r2SCAN meta-GGA gives half-Heusler MgCuBi [F-43m] (remark: with spin-orbit coupling) a decomposition energy (negative if stable) of 43 meV/atom.
HSE06 hybrid DFT gives TlErTe2 [R-3m, no. 166] (remark: 4f levels left out) a calculated energy gap of 0.96 eV.
r2SCAN meta-GGA gives the (111) facet of Y3As2O [P4/nmm, no. 129] a γ_surf of 0.90 J/m^2.
r2SCAN meta-GGA predicts that the (001) facet of anticotunnite Li2O has an ionization potential (IP) of 3.96 eV.
r2SCAN meta-GGA predicts that Li6Zn3N4 [P-3m1, no. 164] has a density of 3.82 g cm⁻³, a decomposition energy (negative if stable) of 26 meV/atom and an E_coh of 2.95 eV per atom.
r2SCANh gives Mg16TcSb7N24 [Pm, no. 6] a calculated SOC-corrected band gap of 1.10 eV, a density of 4.35 g cm⁻³ and a decomposition energy (negative if stable) of 21 meV/atom.
r2SCAN meta-GGA predicts that MgTi8O6 [P2/m] has a density of 4.59 g cm⁻³, a decomposition energy (negative if stable) of 74 meV/atom, an E_coh of 6.01 eV per atom and a N(E_F) of 0.24 per eV per atom.
r2SCAN meta-GGA gives the (112) facet of ZrNbGe [P4/nmm, no. 129] a γ_surf of 2.17 J/m^2.
r2SCAN meta-GGA gives BaAlSi [P213, no. 198] a formation energy from the elements of -0.37 eV per atom.
r2SCAN meta-GGA predicts that Ni7Pt4 [P-1, no. 2] has a maximum local magnetic moment of 0.95 μB, a saturation magnetization of 0.60 T, a magnitude of the spin polarisation of the Fermi-level density of states of 64 % and a ferromagnetic stabilization energy relative to the lowest competing magnetic order of 36 meV per magnetic atom.
HSE06 hybrid DFT predicts that NaMgZn2GaO5 [P21, no. 4] has a calculated energy gap of 3.73 eV.
r2SCAN+rVV10 gives the (11-20) facet of KScSeS [R3m, no. 160] a γ_surf of 0.72 J/m^2.
r2SCAN meta-GGA gives a neutral O vacancy defect in Ag8Ir8O27 [P-4m2, no. 115] (O-rich) a defect formation enthalpy ΔH_f of 0.31 eV.
r2SCAN+U predicts that SrRuO3(O2) [P-1, no. 2] has a compression modulus of 57 GPa.
G₀W₀@r2SCAN gives Sr3ONF [Pnma, no. 62] a calculated G₀W₀ quasiparticle band gap of 3.30 eV.
r2SCAN meta-GGA gives Fe6GeSi [P-6m2] a magnetic moment of 1.85 μB/atom.
DFT (PBEsol) predicts that YAu3Zn2 [P-3m1, no. 164] has a density of 12.47 g cm⁻³, a decomposition energy (negative if stable) of 20 meV/atom and a N(E_F) of 0.40 per eV per atom.
r2SCAN meta-GGA gives KMnS2 [I-42d] a density of 2.75 g cm⁻³, a decomposition energy (negative if stable) of 77 meV/atom and an E_coh of 3.60 eV per atom.
r2SCAN+rVV10 gives the (120) facet of LaNd3Ag4Cl16 [P-4, no. 81] a γ_surf of 0.42 J/m^2.
r2SCAN+rVV10 gives BaNiO2 [Cmcm, no. 63] an average volume per atom of 15.4 Å^3/atom. When it is measured, the volume is 15.58 Å³/atom (diffraction).
r2SCAN+rVV10 gives Bi2Se2S [R-3m] a formation energy from the elements of -0.45 eV per atom.
r2SCAN+rVV10 gives the (010) facet of InGa2Sb3 [Cc, no. 9] an ionization potential (IP) of 4.68 eV.
r2SCAN meta-GGA predicts that V4Tc [I4/m] has a shear modulus G of 65 GPa and a modulus of elasticity in tension of 178 GPa.
DFT (PBEsol) gives MgPdCd2 [P4/mmm] a compression modulus of 91 GPa.
r2SCAN meta-GGA gives YB3O6 [Pbcn, no. 60] a shear modulus G of 65 GPa and a modulus of elasticity in tension of 165 GPa.
r2SCAN meta-GGA predicts that Zr4SeS [P4mm] (remark: the magnetic order is undecided) has a maximum local magnetic moment of 0.28 μB, a saturation magnetization of 0.00 T, a magnitude of the spin polarisation of the Fermi-level density of states of 0.00 % and a ferromagnetic stabilization energy relative to the lowest competing magnetic order of -1 meV per magnetic atom.
r2SCAN+rVV10 predicts that Bi3SbS6 [P21/m, no. 11] has a formation energy from the elements of -0.39 eV per atom.
r2SCAN meta-GGA predicts that the (10-12) facet of GaSiAsO6 [P312, no. 149] (remark: may be polar) has a γ_surf of 1.16 J/m^2.
HSE06 hybrid DFT predicts that K6Si2H5S4Cl [I4, no. 79] has an average volume per atom of 23.9 Å^3/atom.
r2SCAN meta-GGA predicts that the (114) facet of TiFeSb [P42/mmc, no. 131] has a γ_surf of 1.36 J/m^2.
r2SCAN+rVV10 predicts that the (331) facet of Ca2RuH6 [Fm-3m, no. 225] has a γ_surf of 0.95 J/m^2.
r2SCAN meta-GGA predicts that half-Heusler MnNiSb has a magnetic moment of 1.35 μB/atom. In the lab, it shows a net moment of 1.34 μB/atom (at 5 K, by SQUID magnetometry, on a polycrystal of several large grains).